Crystal, Space group, System, Functional, Remark, Result, observed
tetragonal LaLuAl₂O₆, I4̄2m, under an applied pressure of 1.5 GPa, PW91, -, computed direct band gap 3.846 eV, -
monoclinic Na₂IrO₃, C2/m, -3% equibiaxial strain in (001), PBE, -, unit-cell edge length a 5.373 Å; cell parameter along the b axis 9.284 Å; lattice parameter c 5.734 Å; density 7.008 g/cm³; avg. NN distance rNN 2.129 Å; shortest Na–neighbor distance in the first coordination shell 2.264 Å, "Na2IrO3 (monoclinic honeycomb, C2/m): a = 5.427, b = 9.395, c = 5.614 Å (single crystal, x-ray diffraction, on the paper's own axes)"
GeSb₂Se₄, -, 2D sheet, PBEsol, doubtful: the gap is so narrow that the bands may be crossed or inverted, computed direct band gap 0.355 eV, -
tetragonal CeO₂, P4₂/mnm, -, CHGNet 0.3.0 (machine-learned potential), -, relative energy (fluorite-type polymorph taken as zero) 96.49 meV atom⁻¹, -
trigonal Cs₄BiTaF₁₂, P3̄m1, -1% [11̄00] uniaxial strain, PBE, -, average lateral strain 0.326 %, -
rhombohedral InGaS₂, R3m, using the InGaSe₂ cell parameters, LDA, -, lowest Γ-point phonon frequency excluding acoustic modes (imaginary reported as negative) 54.51 cm^-1, -
orthorhombic Hf₂ZrTaO₈, Pmm2, +1% biaxial (001) strain at constant perpendicular cell length, MACE-MPA-0 (machine-learned potential), -, elastic strain energy 4.222 meV atom⁻¹; average in-plane stress (tensile positive) 5.882 GPa, -
CoCu2Ag, P2/m, -, EAM (force field), without LO-TO splitting, top zone-centre optical mode 255 cm^-1, -
hcp Ag, P6₃/mmc, -0.75% equibiaxial strain in (112̄0), SCC-DFTB (tight binding), -, density of states N(E) averaged over approximately EF ± 0.2 eV 0.353 states/eV per atom; avg. Fermi velocity vF 11.07 10⁵ m/s; elastic strain energy 0.620 meV atom⁻¹; average in-plane stress (tensile positive) -0.696 GPa, -
HgBr, I4/mmm, +0.8% uniaxial strain along [100], optB88-vdW, -, conduction-band effective mass 0.34 m₀, -
hexagonal ZnGeN₂, P6̄m2, -, PBE+D3, doubtful: it includes the strain energy of another functional's geometry, enthalpy of formation 0.7 eV per atom, -
tetragonal Cd₂SSe, P4̄m2, -, PBEsol, -, incompressibility 57 GPa, -
orthorhombic TiTa, Cmmm, -, SevenNet-l3i5 (machine-learned potential), without LO-TO splitting, top zone-centre optical mode 178 cm^-1, -
monoclinic PtPd₄NiSi₃, Pm, -, SevenNet-0 (machine-learned potential), doubtful: it relaxed to a cell whose proportions differ from the given one's by over 8%, enthalpy of formation -0.6 eV per atom, -
rhombohedral AuGaTe₂, R3m, -, r2SCAN, doubtful, avg. Fermi velocity vF 4.166 10⁵ m/s, -
tetragonal HfCrN₂, P4/mmm, -, LAK, -, magnetic moment per atom 0.8 μ_B/atom, -